Calculated properties

r2SCAN+rVV10 gives rhombohedral AlPdBa$_2$ (R3m) a calculated energy band gap of 0.00 eV.
r2SCAN+rVV10 predicts that Cd5TeSe4 (R3m) has a calculated energy band gap of 0.44 eV. In the lab, CdSe0.8Te0.2 (alloy, P63mc) shows a band gap of 1.56 eV (film, optical absorption).
HSE06 hybrid DFT gives monoclinic Ag$_2$ZnS$_4$C$_4$N$_4$ (C2/c) a calculated energy band gap of 4.22 eV.
HSE06 hybrid DFT predicts that SmBiOS2 (P4/nmm) (remark: 4f levels left out) has a calculated energy band gap of 1.15 eV.
an optimally tuned hybrid with spin-orbit coupling gives tetragonal GaZn$_2$AgS$_4$ (I-42m) a calculated energy band gap of 3.19 eV.
HSE06 hybrid DFT predicts that orthorhombic barium disilicate has a calculated energy band gap of 6.67 eV.
HSE06 hybrid DFT gives trigonal VTa$_{32}$Ca$_7$O$_{88}$ (P312) a calculated energy band gap of 2.70 eV.
HSE06 hybrid DFT predicts that orthorhombic InMg$_2$SbN$_4$ (Pmn2$_1$) has a calculated energy band gap of 2.24 eV.